DFT results

Crystal & Space group & Case & Functional & Remark & Result & measured \\
\hline
ZrAl$_{2}$SrO$_{6}$ & No. 155 & at 4 GPa & PBEsol & doubtful & hole effective mass m$_{h}$* harmonically averaged over directions 1.084 m0 & - \\
ZrHfCo$_{4}$Si$_{4}$ & No. 12 & - & MACE-MPA-0 (machine-learned potential) & - & ΔE$_{f}$ -0.79 eV per atom & - \\
AlYLa$_{2}$O$_{6}$ & No. 123 & - & MACE-MPA-0 (machine-learned potential) & - & frequency of the lowest Γ-point optical mode (negative values denote imaginary frequencies) -254.4 cm⁻¹ & - \\
hcp copper & - & +3% biaxial strain in the (11-20) plane & r2SCAN & - & density of electronic states g(E) within roughly 0.2 eV on either side of the Fermi level 0.309 states/eV per atom; average v$_{F}$ 10.30 10⁵ m/s; E(ε) − E(0) 16.05 meV atom⁻¹; average in-plane normal stress (+ tensile, − compressive) 7.663 GPa & - \\
Ga$_{4}$InBN$_{6}$ & No. 156 & - & PBEsol & - & hole effective mass m$_{h}$* harmonically averaged over directions 0.571 m0 & - \\
In4TeSe2S & P3m1 & - & PBE+D3 & doubtful: it includes the strain energy of another functional's geometry & ΔE$_{f}$ -0.47 eV per atom & - \\
monoclinic LiYO2 & P21/c & -2.4% biaxial strain in the (001) plane & PBE & - & unit-cell edge length a 6.098 Å; b 5.984 Å; c-axis length 6.395 Å; density 4.136 g/cc; mean NN distance 1.976 Å; minimum distance from Li to its nearest neighbors 1.883 Å & LiYO2 (P21/c): a = 6.116, b = 6.189, c = 6.197 Å (structure determination, on the paper's own axes); unstrained LiYO2 (phase not stated): density = 4.12 g/cm³ \\
MgSiO3 & Pbcn & -3% biaxial strain in the (010) plane & MACE-MPA-0 (machine-learned potential) & - & E(ε) − E(0) 14.39 meV atom⁻¹; average in-plane normal stress (+ tensile, − compressive) -7.103 GPa & - \\